{"compound": "rhombohedral ordered In0.5Ga0.5N", "space_group": "R-3m", "system": "+3% uniaxial strain along [0001]", "method": "PBEsol", "C33 [GPa]": 397.2, "C44 [GPa]": 91.09, "E_strained − E_unstrained [meV atom⁻¹]": 11.04, "axial stress under uniaxial loading (tensile positive) [GPa]": 11.25, "νH": 0.297, "vL (polycrystal) [km s⁻¹]": 6.136}
{"compound": "tetragonal ZrVB2", "space_group": "P4/mmm", "system": "on the lattice of ZrVC2", "method": "PW91", "density of states within about 0.2 eV of the Fermi energy [states/eV per atom]": 0.338, "average Fermi velocity [10⁵ m/s]": 6.680}
{"compound": "tetragonal ZrTi2N3", "space_group": "I4/mmm", "method": "r2SCAN", "calculated electronic band gap [eV]": 0.00}
{"compound": "α-Ti", "space_group": "P63/mmc", "system": "-1.5% biaxial strain in the (0001) plane", "method": "r2SCAN", "(ρλ)_ab [10⁻¹⁶ Ω m²]": 13.54, "product of resistivity and electron mean free path along the c direction [10⁻¹⁶ Ω m²]": 10.41, "E_strained − E_unstrained [meV atom⁻¹]": 5.819, "⟨σ∥⟩ (tension positive) [GPa]": -3.513}
{"compound": "α-Pt2Si", "method": "SevenNet-l3i5 (machine-learned potential)", "remark": "doubtful: this method may have relaxed the cell to another structure than the given one", "average volume per atom [Å^3/atom]": 15.8, "measured": "volume 15.49 Å³/atom (diffraction)"}
{"compound": "wurtzite InN", "space_group": "P63mc", "system": "at 1.5 GPa", "method": "LDA", "average volume per atom [Å^3/atom]": 14.8, "measured": "InN (P63mc) at ambient pressure: volume 15.39 Å³/atom (diffraction)"}
{"compound": "carobbiite (KF)", "system": "+3% biaxial strain in the (001) plane, other dimensions held", "method": "PBEsol", "calculated direct band gap [eV]": 5.809, "measured": "unstrained KF (rocksalt, Fm-3m): band gap 10.7 eV"}
{"compound": "WC-type MoP", "system": "+1.6% uniaxial strain along [0001]", "method": "PBEsol", "electron-phonon resistivity at 300 K [uOhm cm]": 10.6}
{"compound": "hcp Y", "space_group": "P63/mmc", "method": "r2SCAN", "density of states within about 0.2 eV of the Fermi energy [states/eV per atom]": 1.874, "average Fermi velocity [10⁵ m/s]": 2.804}
{"compound": "hexagonal AlB2", "space_group": "P6/mmm", "method": "AM05", "E_f [eV/atom]": -0.07, "measured": "formation enthalpy -16 kcal/mol (298 K)"}
{"compound": "B1 YS", "method": "rev-vdW-DF2", "calculated electronic band gap [eV]": 0.00, "measured": "band gap 0 eV (a metal, no gap)"}
{"compound": "zinc-blende AlAs", "space_group": "F-43m", "system": "+1.5% biaxial strain in the (110) plane", "method": "PBEsol on HSE06 bands+SOC", "directionally averaged electron mobility at 300 K [cm²/(V s)]": 411.1, "mean mobility of electrons parallel to the strained plane at T = 300 K [cm²/(V s)]": 438.2, "μn (300 K, normal to strain plane) [cm²/(V s)]": 356.9, "direction-averaged hole drift mobility at 300 K [cm²/(V s)]": 316.4, "μh (strain-plane average, 300 K) [cm²/(V s)]": 149.3, "μh (300 K, perpendicular to the strained plane) [cm²/(V s)]": 650.5, "measured": "unstrained AlAs (F-43m): hole mobility 105 cm²/(V s) (300 K); unstrained AlAs (zincblende, F-43m): electron mobility 294 cm²/(V s) (300 K, drift mobility)"}
{"compound": "tetragonal Na2PdH2", "space_group": "I4/mmm", "method": "PBEsol", "300 K lattice-scattering resistivity in the basal plane [uOhm cm]": 12.54, "phonon-induced electrical resistivity in the c direction at 300 K [uOhm cm]": 208.7, "EPC constant λ": 0.136, "electronic mean free path ℓ at 300 K [nm]": 31.07}
{"compound": "rhombohedral ordered Mg0.5Zn0.5Se", "space_group": "R3m", "method": "WC", "calculated electronic band gap [eV]": 1.53}
{"compound": "β-cristobalite SiO2", "space_group": "I-42d", "system": "+2% uniaxial strain along [001], other dimensions held", "method": "TASK", "electron effective mass m* [m_e]": 0.57, "measured": "SiO2 (amorphous): electron mass 0.5 m_e (film, tunnelling effective mass, thermally grown thin oxide, Fowler-Nordheim tunnelling)"}
{"compound": "rhombohedral BAlP2", "space_group": "R3m", "method": "PBEsol", "bulk modulus B [GPa]": 108}
{"compound": "hexagonal KO", "space_group": "P63/mmc", "method": "PBEsol", "average volume per atom [Å^3/atom]": 17.7, "measured": "KO (Cmce): volume 19.10 Å³/atom (diffraction)"}
{"compound": "cubic CuMgPdSn", "space_group": "F-43m", "method": "LDA", "bulk modulus B [GPa]": 121}
{"compound": "cubic Mg2Si", "system": "-2.4% uniaxial strain along [111]", "method": "PET-OMat-S (machine-learned potential)", "average volume per atom [Å^3/atom]": 21.2, "measured": "unstrained Mg2Si (Fm-3m): volume 21.22 Å³/atom (diffraction)"}
{"compound": "rhombohedral NaNCO", "space_group": "R3m", "system": "+1% biaxial strain in the (0001) plane", "method": "PBEsol", "average volume per atom [Å^3/atom]": 14.5, "measured": "unstrained NaNCO (R3m): volume 13.93 Å³/atom (diffraction)"}
{"compound": "B1 SrO", "system": "+1% biaxial strain in the (111) plane", "method": "rigid-ion Morse (force field)", "average volume per atom [Å^3/atom]": 17.2, "measured": "unstrained SrO (Fm-3m): volume 17.19 Å³/atom (298 K, diffraction)"}
{"compound": "cubic ZnSe", "space_group": "F-43m", "system": "on the lattice of ZnS", "method": "PW91", "electron effective mass m* [m_e]": 0.12, "measured": "unstrained ZnSe (phase not stated): electron mass 0.16 m_e (4.2 K, photoluminescence)"}
{"compound": "half-Heusler LiZnAs", "space_group": "F-43m", "method": "LDA", "calculated electronic band gap [eV]": 0.77, "measured": "band gap 1.51 eV (300 K, optical absorption edge)"}
{"compound": "tetragonal RuCu2", "space_group": "I4/mmm", "system": "on the lattice of RuAl2", "method": "PBEsol", "magnetization M [μB per atom]": 0.47}